Simulation summary

formula & theory & result & expt. \\
\hline
fcc copper & GFN1-xTB (tight binding) & K$_0$ 72 GPa & bulk modulus = 138 GPa (fcc) \\
elpasolite caesium silver antimony chloride & SCAN & volume 30.3 Å^3/atom & volume = 30.32 Å³/atom (213 K, diffraction) \\